Computed values

1. rutile SnO2, +1% biaxial strain in the (100) plane: hybrid DFT (HSE06) unit-cell parameter c 3.220 Å, mass density 6.892 g/cc, nearest-neighbor distance averaged over all atoms 2.059 Å, minimum first-shell distance around O 2.059 Å, maximum distance from O to its first-shell neighbors 2.069 Å, relative change in the (100) interplanar spacing -1.267 % [measured: unstrained SnO2 (tetragonal, P42/mnm): a = 4.738, c = 3.187 Å, density 6950 kg/m³, or 6.95 g/cm³ (293 K)]
2. MgAs2O6 (space group P-31m), -2.4% uniaxial strain along [11-20]: hybrid DFT (HSE06) unit-cell parameter c 4.580 Å, mass density 5.073 g/cc, nearest-neighbor distance averaged over all atoms 1.839 Å, minimum first-shell distance around O 1.800 Å, maximum distance from O to its first-shell neighbors 1.825 Å, strain averaged over the two transverse directions 0.677 %
3. RhPd5 (space group P4/mmm), -2% biaxial strain in the (100) plane: DFT (r2SCAN) unit-cell parameter c 11.41 Å, mass density 12.12 g/cc, nearest-neighbor distance averaged over all atoms 2.691 Å, minimum first-shell distance around Pd 2.683 Å, maximum distance from Pd to its first-shell neighbors 2.824 Å, relative change in the (100) interplanar spacing 2.521 %
4. Mg2Zn3SSe4 (space group R3m), +1.6% biaxial strain in the (10-10) plane: hybrid DFT (HSE06) unit-cell parameter c 50.81 Å, mass density 4.075 g/cc, nearest-neighbor distance averaged over all atoms 2.473 Å, minimum first-shell distance around Zn 2.368 Å, maximum distance from Zn to its first-shell neighbors 2.500 Å, relative change in the (10-10) interplanar spacing -1.344 %
5. Ga2MoWO8F2 (space group P-4m2), +0.8% uniaxial strain along [100]: hybrid DFT (HSE06) unit-cell parameter c 4.020 Å, mass density 5.241 g/cc, nearest-neighbor distance averaged over all atoms 1.807 Å, minimum first-shell distance around F 1.936 Å, maximum distance from F to its first-shell neighbors 2.085 Å, strain averaged over the two transverse directions -0.245 %
6. Cs4TlCl5 (space group I4), +1.2% uniaxial strain along [100]: DFT (r2SCAN) unit-cell parameter c 6.950 Å, mass density 3.675 g/cc, nearest-neighbor distance averaged over all atoms 3.296 Å, minimum first-shell distance around Tl 2.985 Å, maximum distance from Tl to its first-shell neighbors 3.309 Å, strain averaged over the two transverse directions -0.338 %
7. Rb3TlCl4 (space group I4/mmm), -1.5% biaxial strain in the (100) plane: DFT (r2SCAN) unit-cell parameter c 12.93 Å, mass density 3.634 g/cc, nearest-neighbor distance averaged over all atoms 3.216 Å, minimum first-shell distance around Tl 3.191 Å, maximum distance from Tl to its first-shell neighbors 3.295 Å, relative change in the (100) interplanar spacing 0.419 %
8. CsAgMgTe2 (space group I-4m2), -1.5% uniaxial strain along [100]: DFT (r2SCAN) unit-cell parameter c 16.09 Å, mass density 5.129 g/cc, nearest-neighbor distance averaged over all atoms 3.077 Å, minimum first-shell distance around Te 2.852 Å, maximum distance from Te to its first-shell neighbors 2.865 Å, strain averaged over the two transverse directions 0.344 %
9. BeCu2SnTe4 (space group I-4), -1.6% uniaxial strain along [100]: DFT (r2SCAN) unit-cell parameter c 12.01 Å, mass density 5.897 g/cc, nearest-neighbor distance averaged over all atoms 2.534 Å, minimum first-shell distance around Sn 2.792 Å, maximum distance from Sn to its first-shell neighbors 2.792 Å, strain averaged over the two transverse directions 0.570 %
10. MgZnGeS4 (space group I-4), -1.2% uniaxial strain along [110]: DFT (r2SCAN) unit-cell parameter c 10.51 Å, mass density 3.181 g/cc, nearest-neighbor distance averaged over all atoms 2.275 Å, minimum first-shell distance around Zn 2.335 Å, maximum distance from Zn to its first-shell neighbors 2.336 Å, strain averaged over the two transverse directions 0.315 %
11. NaLi3B2F10 (space group C2/m), +0.5% biaxial strain in the (001) plane: hybrid DFT (HSE06) (remark: doubtful: two programs disagree under PBEsol) unit-cell parameter c 5.566 Å
12. V2MoO8 (space group Cmm2), -1.5% uniaxial strain along [010]: DFT (r2SCAN) (remark: doubtful: two programs disagree under PBEsol) unit-cell parameter c 4.197 Å [measured: V2MoO8 (Cmm2): a = 3.62, b = 19.4, c = 4.13 Å (diffraction, on the paper's own axes)]
13. delafossite AgInO2 (space group R-3m), +0.8% biaxial strain in the (11-20) plane: DFT (PBEsol) unit-cell parameter c 18.97 Å, mass density 7.161 g/cc, nearest-neighbor distance averaged over all atoms 2.101 Å, minimum first-shell distance around Ag 2.074 Å, maximum distance from Ag to its first-shell neighbors 2.074 Å, relative change in the (11-20) interplanar spacing -0.739 % [measured: unstrained AgInO2 (R-3m): a = 3.277, c = 18.878 Å (diffraction)]
14. RbIF6 (space group R-3m): DFT (r2SCAN) (remark: doubtful: two programs disagree under PBEsol) unit-cell parameter c 7.852 Å
15. Ag2CdZrS4 (space group I-42m), -0.5% biaxial strain in the (100) plane: hybrid DFT (HSE06) unit-cell parameter c 11.67 Å, mass density 4.575 g/cc, nearest-neighbor distance averaged over all atoms 2.474 Å, minimum first-shell distance around S 2.420 Å, maximum distance from S to its first-shell neighbors 2.571 Å, relative change in the (100) interplanar spacing 0.758 %
16. h-BN: r²SCAN+rVV10 (remark: doubtful) unit-cell parameter c 6.526 Å [measured: a = 2.51, c = 6.69 Å (hexagonal, 293 K)]
17. TiAs2O6F2 (space group P-3m1): HSE06+D3 (remark: doubtful: two programs disagree under rVV10) unit-cell parameter c 6.053 Å
18. GaBP2 (space group P3m1), +2.4% biaxial strain in the (10-10) plane: DFT (r2SCAN) unit-cell parameter c 6.062 Å, mass density 3.611 g/cc, nearest-neighbor distance averaged over all atoms 2.100 Å, minimum first-shell distance around P 2.013 Å, maximum distance from P to its first-shell neighbors 2.399 Å, relative change in the (10-10) interplanar spacing -0.886 %
19. PdIn2 (space group I4/mcm), +1.6% biaxial strain in the (100) plane: DFT (r2SCAN) unit-cell parameter c 5.793 Å, mass density 8.976 g/cc, nearest-neighbor distance averaged over all atoms 2.825 Å, minimum first-shell distance around In 2.825 Å, maximum distance from In to its first-shell neighbors 3.684 Å, relative change in the (100) interplanar spacing -2.067 %
20. MgIn3 (space group Fmmm): DFT (r2SCAN) unit-cell parameter c 9.435 Å, mass density 6.292 g/cc, average distance from In to its 12 nearest neighbors 3.254 Å
21. NaAgF6 (space group R-3): DFT (r2SCAN) unit-cell parameter c 14.63 Å, mass density 3.666 g/cc, nearest-neighbor distance averaged over all atoms 1.943 Å, minimum first-shell distance around F 1.890 Å, maximum distance from F to its first-shell neighbors 1.890 Å
22. CaIr2SiGe (space group I4mm), +1% biaxial strain in the (100) plane: DFT (r2SCAN) unit-cell parameter c 10.27 Å, mass density 9.965 g/cc, nearest-neighbor distance averaged over all atoms 2.550 Å, minimum first-shell distance around Si 2.361 Å, maximum distance from Si to its first-shell neighbors 2.596 Å, relative change in the (100) interplanar spacing -0.625 %
23. GaBNAs (space group P-6m2), at 1 GPa: r²SCAN+D3(BJ) (remark: doubtful: two programs disagree under rev-vdW-DF2) unit-cell parameter c 6.714 Å
24. KAlSiO4 (space group I-4), +1.2% biaxial strain in the (110) plane: DFT (r2SCAN) unit-cell parameter c 7.685 Å, mass density 2.405 g/cc, nearest-neighbor distance averaged over all atoms 1.806 Å, minimum first-shell distance around O 1.620 Å, maximum distance from O to its first-shell neighbors 1.747 Å, relative change in the (110) interplanar spacing -0.887 % [measured: unstrained KAlSiO4 (kaliophyllite): density 2.61 g/cm³ (specific gravity)]